Computed values

[r2SCAN+rVV10] SrBi2O6 (space group P-31m), (0001) surface: γ_surf = 0.9 J m⁻²
[r2SCAN+rVV10] SnK2Se3 (space group P-1): ΔH_f = -1.0 eV/atom
[HSE06 hybrid DFT] ordered In0.25Ga0.75N (space group Pmn21): valence-band N_v*K* at the HSE06 level = 1.3, hole mass m_h along the lowest-mass direction with the HSE06 hybrid functional = 0.90 m_e, maximum effective mass of holes over all directions with the HSE06 hybrid functional = 1.86 m_e, minimum vertical separation between the two highest valence bands near the VBM (HSE06) = 0.01 eV, assured HSE06 complexity factor for holes = 1.3, assured hole density-of-states effective mass (HSE06) = 1.55 m_e
[r2SCAN meta-GGA] silver chromium diselenide (space group R3m): magnetization M = 0.0 μB per atom; vs measured: saturation moment per atom = 0.7 μB (hexagonal delafossite-type, polar R3m, single crystal, in a saturating field, pulsed-field magnetization)
[HSE06 hybrid DFT] GaCd2CuTe4 (space group I-4): computed band gap = 1.3 eV
[r2SCAN meta-GGA] MnHg7Cu8Ag8Ge8S32 (space group I-4): K_0 = 69 GPa
[RPBE] GaCu2La2 (space group Immm), (001) slab (remark: on (001), with the saddle 0.32 eV below the gas): dissociative adsorption barrier of gas-phase H2O (RPBE) = 0.00 eV
[r2SCAN+rVV10] In9Ni2Rb (space group P6/mmm): average volume per atom = 24 Å^3/atom
[r2SCAN meta-GGA] HoMgGe (space group P-62m) (remark: 4f moments left out): maximum atomic magnetic moment μ_max = 0.24 Bohr magnetons, spontaneous magnetization = 0.16 T, Fermi-level spin polarization magnitude = 0.00 %
[BEEF-vdW, on RPBE's structures] NiAuIn2 (space group P-3m1), (10-10) surface: BEEF-vdW hydrogen adsorption energy E_ads = 0.01 eV, BEEF-vdW oxygen adsorption energy E_ads = 0.77 eV, ΔE_H* − ΔE_O* from BEEF-vdW = -0.76 eV
[r2SCAN meta-GGA] Pd4Ca2Ge3 (space group Cmcm): computed band gap = 0.0 eV
[r2SCAN meta-GGA] K2CuP4O12 (space group Cc): calculated density = 2.92 g/cm^3, signed distance to the hull of all other phases (positive above) = -11 meV atom⁻¹, cohesive energy (E_coh) = 5.04 eV/atom; vs measured: density = 2.91 g/cm³ (single crystal, X-ray diffraction)